Simulation summary

Compound & Space group & System & Theory & Remark & Result & observed \\
\hline
AlN & - & - & MACE-MPA-0 (machine-learned potential) & - & Voigt–Reuss–Hill shear modulus 107.5 GPa; polycrystalline Young's modulus (Hill) 267.8 GPa; c$_{11}$ 360.6 GPa; c$_{12}$ 132.9 GPa; c$_{13}$ 90.21 GPa; c$_{33}$ 262.6 GPa & shear modulus 130 GPa, Young's modulus 310 GPa (hexagonal), C11 411 GPa (wurtzite, single crystal, Brillouin scattering), C12 149 GPa (wurtzite, 298 K), C13 99 GPa, C33 395 GPa (hexagonal, single crystal, 298 K) \\
Fe$_{3}$GaP & Pm$\bar{3}$m, cubic & - & PET-OMat-S (machine-learned potential) & without LO-TO splitting & top zone-centre optical mode 558 cm⁻¹ & - \\
CLYC (Cl$_{6}$Cs$_{2}$LiY) & - & at a pressure of 6 GPa & DFT (r2SCAN) & - & volume 24.5 A^3/atom & Cl6Cs2LiY (Fm-3m) at ambient pressure: volume 28.82 Å³/atom (diffraction) \\
Si3Ge2Sn & P3m1 & - & PET-MAD-S 1.6 (machine-learned potential) & without LO-TO splitting & top zone-centre optical mode 471 cm⁻¹ & - \\
Na$_{9}$Sn$_{4}$ & Cmcm, orthorhombic & under biaxial strain of +1% in the (001) plane & DFT (PBEsol) & - & calculated E$_{g}$ 0.00 eV & - \\
Ba$_{2}$O$_{6}$SnTa & P4/mmm, tetragonal & under biaxial strain of +1.5% in the (001) plane & DFT (PBE) & - & N(E) within ~0.4 eV of E$_{F}$ 0.165 states/eV per atom & - \\
CoNi$_{7}$Si$_{4}$ & P$\bar{3}$m1, trigonal & - & r2SCAN+rVV10 & - & N(E) within ~0.4 eV of E$_{F}$ 0.531 states/eV per atom & - \\
GaIn$_{2}$Sb$_{3}$ & P3m1, trigonal & - & PET-OMat-S (machine-learned potential) & - & volume 34.4 A^3/atom & - \\
Zr2MoTiSe8 & - & sheet & DFT (LDA) & doubtful & N(E) within ~0.2 eV of E$_{F}$ 0.492 states/eV per atom & - \\
LiS$_{2}$Sb & R3m, rhombohedral & - & DFT (PBEsol) & - & formation energy per atom -0.56 eV/atom & - \\
In3NAsSb & P3m1 & -0.8% biaxial strain in the (0001) plane & DFT (PBEsol) & - & strain perpendicular to the (0001) plane 0.517 % & - \\
NaZnVO4 & Cmcm & - & DFT (PBE) & doubtful & electron effective mass 3.90 m₀ & - \\
Ag$_{2}$In$_{4}$LiNaS$_{8}$ & C2, monoclinic & under biaxial strain of +1.5% in the (001) plane & HSE06@PBE & - & calculated E$_{g}$ 2.18 eV & - \\
BiO$_{2}$Rb & R$\bar{3}$m, rhombohedral & - & revPBE+D3(BJ) & - & calculated E$_{g}$ 0.92 eV & - \\
Mg$_{2}$O$_{4}$Si & P$\bar{3}$m1, trigonal & uniaxially strained by +1% along [0001] & MACE-MPA-0 (machine-learned potential) & - & lowest q = 0 optical phonon frequency ν$_{opt}$ (minus sign if imaginary) 135.5 cm⁻¹ & - \\
wurtzite SiGe & P63mc & -1% uniaxial strain along [1-100] & DFT (PBE) & - & cell length a 3.916 angstrom; unit-cell edge length c 6.516 angstrom; crystallographic density D$_{x}$ 3.841 g/cm3; mean NN distance 2.407 angstrom; smallest first-neighbour distance of silicon 2.407 angstrom; longest center-to-vertex distance in the Si coordination polyhedron 2.435 angstrom & - \\
AlB$_{4}$N$_{5}$ & R3m, rhombohedral & - & SevenNet-0 (machine-learned potential) & without LO-TO splitting & top zone-centre optical mode 1252 cm⁻¹ & - \\
GaSbTi & Fdd2, orthorhombic & under biaxial strain of +1.6% in the (010) plane & DFT (PBEsol) & - & volume 18.4 A^3/atom & - \\
C$_{6}$Ta$_{5}$V & P$\bar{3}$m1, trigonal & uniaxially strained by +1.5% along [11$\bar{2}$0] & DFT (PBE) & - & average Poisson strain -0.371 % & - \\
HfO$_{8}$Si$_{2}$Sn & P2, monoclinic & - & MACE-MPA-0+D3(BJ) (machine-learned potential) & - & volume 11.1 A^3/atom & - \\
ZrSnSe4 & - & sheet, +4.8% uniaxial strain in its plane, at right angles to a shortest lattice vector & DFT (r2SCAN) & doubtful & WF 6.10 eV & - \\
Gd3Ni8Sb4 & Fm-3m & - & PBE+U & - & volume 17.0 A^3/atom & - \\
AlCdInTe$_{4}$ & - & 2D form & PBE+D3(BJ) & - & EA 4.31 eV & - \\
C$_{3}$Ge$_{2}$Si$_{5}$ & R3m, rhombohedral & +3% biaxial (0001) strain at constant perpendicular cell length & DFT (PBE) & doubtful & strain energy 18.56 meV atom⁻¹ & - \\
Ni6PSn2 & P-62m & - & MACE-MPA-0 (machine-learned potential) & - & lowest q = 0 optical phonon frequency ν$_{opt}$ (minus sign if imaginary) 89.31 cm⁻¹ & - \\
312 MAX phase C$_{2}$GeTi$_{3}$ & - & at a pressure of 4.5 GPa & DFT (r2SCAN) & - & cell length a 3.066 angstrom; unit-cell edge length c 17.68 angstrom; crystallographic density D$_{x}$ 5.543 g/cm3; mean NN distance 2.200 angstrom; smallest first-neighbour distance of germanium 2.718 angstrom; longest center-to-vertex distance in the Ge coordination polyhedron 3.066 angstrom & C2GeTi3 (312 MAX phase, P63/mmc) at ambient pressure: density 5.6 g/cm³; C2GeTi3 (P63/mmc) at ambient pressure: a = 3.07, c = 17.76 Å \\
Ge$_{2}$SbScTe$_{5}$ & P3m1, trigonal & - & PBE0 & - & calculated E$_{g}$ 1.26 eV & - \\
PbSnTe$_{2}$ & P4/mmm, tetragonal & - & TPSS & - & volume 33.8 A^3/atom & - \\
Sn & Pm$\bar{3}$m, cubic & at a pressure of 2 GPa & SCAN & - & N(E) within ~0.2 eV of E$_{F}$ 0.520 states/eV per atom; Fermi-surface average of v$_{F}$ 13.90 10⁵ m/s & - \\
Al4PN3 & P-43m & - & PET-OMat-S (machine-learned potential) & - & Voigt–Reuss–Hill shear modulus 82.12 GPa; polycrystalline Young's modulus (Hill) 209.3 GPa; c$_{11}$ 225.4 GPa; c$_{12}$ 119.3 GPa; c$_{44}$ 110.1 GPa; Poisson's ratio (Voigt–Reuss–Hill average) 0.274 & - \\
β′-AgZn & Pm-3m & -2% biaxial strain in the (001) plane & PET-OMAD-S (machine-learned potential) & - & strain energy 0.606 meV atom⁻¹; average of the two in-plane principal stresses (tension taken as positive) -0.235 GPa & - \\
As$_{3}$Ga$_{2}$In$_{4}$Sb$_{3}$ & C2, monoclinic & uniaxially strained by -1.2% along [001] & DFT (PBEsol) & - & strain energy 0.639 meV atom⁻¹; uniaxial tensile stress (negative in compression) -0.546 GPa & - \\